Simulation summary

SbSe in #44, -4.5% biaxial strain in (010), no Poisson relaxation by HSE06+D3(BJ) (remark: doubtful: the k-mesh, or the interpolation on it, may be too coarse) => average DOS within approximately ±0.2 eV of the Fermi level 0.047 states/eV per atom
Ag4Cd2Sn2SOTe6 in #8 by HSE06 => calculated E_g 0.23 eV
S2As2O9 in #14, at 2 gigapascals by LMBJ (remark: doubtful: the result may have an error that comes from the set-up or the analysis) => electron band mass 2.27 m₀
C16Co2F24Se8 in P-1, on the lattice of C16Co2F24S8 by r²SCAN0 (remark: doubtful: the run may have ended in a false, metastable or unconverged electronic or spin state) => calculated min. direct gap 1.202 eV, highest spin magnetic moment among all atomic sites 1.187 Bohr magnetons
InGa3N4 in R3m by r²SCAN-L => mean atomic volume 12.5 Å³ per atom
ZrRhAs in #129 by HSE06 => calculated E_g 0.00 eV
Sn2ZrSe4Te2 in #164 by rev-vdW-DF2 => enthalpy of formation -0.57 eV/atom
Fe6AlGe2 in P-62m by PBEsol+DMFT => calculated E_g 0.00 eV
Cu2BiSbS2Cl4 in #38 by HSE06+D3 => calculated E_g 1.44 eV
KNbO3 in Pm-3m, at 8 GPa by PBEsol (remark: doubtful) => hole effective mass (harmonic mean over directions) 1.399 m₀
Fe5Pb in #164, non-spin-polarized by mBEEF => mean atomic volume 12.4 Å³ per atom
chalcopyrite MgSiP2 in I-42d by HSE06 => mean atomic volume 20.7 Å³ per atom; vs measured: volume 20.65 Å³/atom (diffraction)
Ru3Rh3Al2 in #47 by optB88-vdW => average DOS within approximately ±0.2 eV of the Fermi level 1.183 states/eV per atom
ZnO in P3m1, +2.4% biaxial strain in the (0001) plane by r2SCAN => hole effective mass (harmonic mean over directions) 0.548 m₀, 50th-percentile optical transition energy 7.699 eV, strain energy 9.883 meV/atom, ⟨σ_∥⟩ (tension positive) 5.340 GPa; vs measured: unstrained ZnO (wurtzite, P63mc): hole mass 0.59 m_e (single value)
Pt5AuP in #123 by r2SCAN => mean atomic volume 15.6 Å³ per atom
NaFe2Sb2 in I4/mmm, +0.8% uniaxial strain along [100] by PBEsol => average DOS within approximately ±0.2 eV of the Fermi level 0.494 states/eV per atom, spin polarisation in the vicinity of the Fermi level 4.07 %, highest spin magnetic moment among all atomic sites 2.057 Bohr magnetons, strain energy 0.040 meV/atom, uniaxial stress (tension positive) 0.122 GPa